Within PBE+D3(BJ), a sheet of NbSeSBr2 [P-1] (1 layer) is found to have an ionization energy of 5.23 eV.

Within DFT (PBEsol), orthorhombic LaSn2(100) surface [Cmmm] (4.5 Å thick layer) is found to have a work function of 3.33 eV.

orthorhombic SrPb(010) surface [Cmcm] (18.6 Å thick layer) was studied in r2SCAN meta-GGA, where its density of electronic states g(E) within roughly 0.2 eV on either side of the Fermi level equals 0.381 states/eV per atom.

Hg2AsI [R3m] was studied in r2SCAN meta-GGA, where its density of electronic states g(E) within roughly 0.4 eV on either side of the Fermi level equals 0.066 states/eV per atom.

The (11-20) surface of Sn2PbSeTe2 [P3m1] (4.4 Å film) was studied in HSE06@PBE, where its calculated energy band gap equals 1.41 eV.

trigonal ordered In0.5Ga0.5P0.5Sb0.5(11-20) surface [P3m1] (4.3 Å thick layer) was studied in PBE+D3(BJ) (remark: doubtful: it includes the strain energy of another functional's geometry), where its E_surf equals 0.44 J/m2.

rhombohedral Mg2PBr(11-20) surface [R3m] (16.9 Å thick layer) was studied in DFT (PBE), where its ionization energy equals 5.03 eV.

Experiment gives bulk SnSe2 (CdI2 type, P-3m1) a smallest direct gap of 1.62 eV (single crystal, 300 K, forbidden direct transitions, optical absorption edge). A sheet of 4H-SnSe2 [P63mc] (2 layers) was studied in PBE+D3(BJ), where its calculated direct gap Eg,dir equals 0.923 eV.

Within DFT (PBEsol), the point defect Ga_Mn in hexagonal Ba2Mn2Bi2O [P63/mmc] (8.33% Ga substitution) (remark: not the ground state) is found to have a unit cell dimension a of 4.737 Å, a length of lattice vector c of 19.82 Å, an average distance from the dopant site to its nearest neighbor of 1.987 Å and a relative change in mean atomic volume of -0.078 %.

tetragonal AlCu [P4/mmm] was studied in DFT (PBE), where its density of electronic states g(E) within roughly 0.4 eV on either side of the Fermi level equals 0.299 states/eV per atom, its unscreened plasma energy averaged over polarisation directions equals 8.071 eV, its in-plane Drude plasma frequency equals 7.484 eV, its Drude ħω_p (c-axis component) equals 9.133 eV, its directionally averaged resistivity–mean free path product equals 8.262 10⁻¹⁶ Ω m² and its basal-plane resistivity scaling figure of merit (ρ0λ) equals 9.527 10⁻¹⁶ Ω m².

orthorhombic MgSiN2(100) surface (10.6 Å thick layer) was studied in PBE+D3, where its ionization energy equals 4.57 eV.

Within r2SCAN meta-GGA, the point defect F_O (next to 1 Ti and 1 W) in orthorhombic TiWO5 [Pmn21] (10% F substitution) is found to have a unit cell dimension a of 3.815 Å, a length of lattice vector c of 12.79 Å and an average distance from the dopant site to its 2 nearest neighbors of 2.011 Å.

Within DFT-LDA, orthorhombic Ta2NbC3(001) surface [Immm] (19.0 Å thick layer) (remark: doubtful: it includes the strain energy of another functional's geometry) is found to have an E_surf of 3.83 J/m2.

Within DFT (PBE), orthorhombic Ta2O5(110) surface [Cmmm] (3.7 Å thick layer) is found to have an average nearest-neighbor distance of 1.897 Å, an extent of the slab's atomic coordinates along the surface normal of 2.336 Å and a smallest interatomic separation of 1.827 Å.

tetragonal ZrO2(100) surface [P42/nmc] (9.1 Å thick layer) was studied in r2SCAN+rVV10, where its ionization energy equals 5.32 eV.

The (001) surface of Ni2Ge [Pnma] (7.3 Å film) was studied in DFT-LDA, where its density of electronic states g(E) within roughly 0.2 eV on either side of the Fermi level equals 0.613 states/eV per atom.

Within DFT (PBEsol), a (100) film of BaZn2Sn2 (about 7 Å thick, with Rb for the outermost Ba) is found to have a work function of 3.75 eV.

Within GFN1-xTB (tight binding), AlIn2GaN4 [Pm] is found to have a Debye temperature from elastic wave velocities of 349.7 K.

As measured, BeBr2 (Ibam) has a density of 3.47 g/cm³ (printed as specific gravity) and a = 5.569, b = 10.405, c = 5.543 Å (diffraction, on the paper's own axes). Within PBE+D3(BJ), orthorhombic BeBr2 [Ibam] is found to have a ρ of 3.554 g/cc, an average nearest-neighbor distance of 2.189 Å, a unit cell dimension a of 5.505 Å, a cell parameter along the b axis of 10.42 Å, a length of lattice vector c of 5.499 Å and an average distance d_avg from Br to the 2 nearest atoms of 2.189 Å.

Within optB88-vdW, a 2D sheet of rhombohedral NiClI [R3m] (N = 2 layers) (remark: doubtful) is found to have a work function of 4.77 eV.

Within r2SCAN meta-GGA, hexagonal Ni6CuAg2In3 [P-6m2] is found to have a density of electronic states g(E) within roughly 0.4 eV on either side of the Fermi level of 0.701 states/eV per atom and a mixing enthalpy with respect to P-6m2 Ni2AgIn and P-6m2 Ni2CuIn of -2.140 meV/atom.

W2Mo2S5Se3 [Cm] was studied in GFN1-xTB (tight binding), where its calculated largest energy gap near the Fermi level equals 1.370 eV and its calculated energy gap between occupied and unoccupied states equals 1.370 eV.

The point defect V_N× (next to 2 W and 3 Zr) in hexagonal ZrWN2 [P-6m2] (32 atoms per supercell) was studied in DFT (PBEsol), where its density of electronic states g(E) within roughly 0.4 eV on either side of the Fermi level equals 0.375 states/eV per atom.

Within HSE06 hybrid DFT, a 2D sheet of trigonal GeSSe [P3m1] (N = 3 layers) (remark: doubtful: the step to a band edge, which was taken from another method's bands, may not hold here) is found to have an ionization energy of 5.83 eV.

Experiment gives AgP2BiSe6 (R-3) a smallest direct gap of 1.67 eV (20 K, micro-thermoreflectance). rhombohedral AgP2BiSe6 [R-3] was studied in r2SCAN+D3(BJ), where its calculated direct gap Eg,dir equals 1.700 eV.

A (010)-cut slab of Si2N2O (about 8 Å thick, with phosphorus in place of the outermost nitrogen) was studied in r2SCAN+D3(BJ), where its electron affinity equals 3.75 eV.

CoCu2Ti [P4mm] was studied in DFT (PBE) (remark: doubtful), where its density of electronic states g(E) within roughly 0.2 eV on either side of the Fermi level equals 0.565 states/eV per atom.

Within DFT (PBEsol), a neutral La interstitial in La2O3 [C2/m] (under -2.4% of biaxial strain in the (10-10) plane, 30-atom cell, O-rich) (remark: doubtful: it includes the strain energy of another functional's geometry) is found to have an E_f of 14.19 eV.

Within DFT (PBE), the (11-20) surface of TaNbC2 [P-6m2] (4.7 Å film) is found to have a density of electronic states g(E) within roughly 0.2 eV on either side of the Fermi level of 0.801 states/eV per atom.

Within HSE06@PBE, orthorhombic Li2SiO3(110) surface [Cmc21] (9.2 Å thick layer) is found to have an ionization energy of 8.16 eV.

Within HSEsol, rhombohedral KRbSn2O3 [R-3m] is found to have a calculated energy band gap of 1.88 eV.

A (110)-cut slab of RuTi (about 9 Å thick, with aluminum in place of the outermost titanium) was studied in DFT (PBE), where its work function equals 4.59 eV.